First-principles data

Sn4Ge7Si (space group P3m1) by PET-OMAD-S (machine-learned potential) → bulk modulus 54 GPa
Ca₂MnB₆O₁₂ (space group No. 148) by r²SCAN → net moment 0.24 μB per atom
SiO2 (space group P6422), +3% uniaxial strain along [1-100] by Tersoff (force field) → volume 14.4 Å³ per atom [observed: unstrained SiO2 (P6222): volume = 13.23 Å³/atom (diffraction)]
Mg₃Zn₅O₈ (space group No. 6) by LDA → volume 11.5 Å³ per atom
Na₂BiSbO₄ (space group No. 1) by PBE → density 5.642 g/cm³, mean distance to the nearest neighbour 2.136 Å, lattice constant a 6.031 Å, lattice constant b 7.525 Å, lattice constant c 9.445 Å
CsCl-type ScAg by PET-MAD-S 1.6 (machine-learned potential) → volume 20.0 Å³ per atom [observed: volume = 19.86 Å³/atom (diffraction)]
VTi3Si4 (space group Pmmm) by r2SCAN+D3(BJ) → energy of formation -0.52 eV per atom
Pb₂ZrTiO₆ (space group No. 25), (010) in-plane biaxial strain of +0.5% by PBEsol → energy relative to the unstrained cell 0.407 meV/atom, mean in-plane stress, positive in tension 0.945 GPa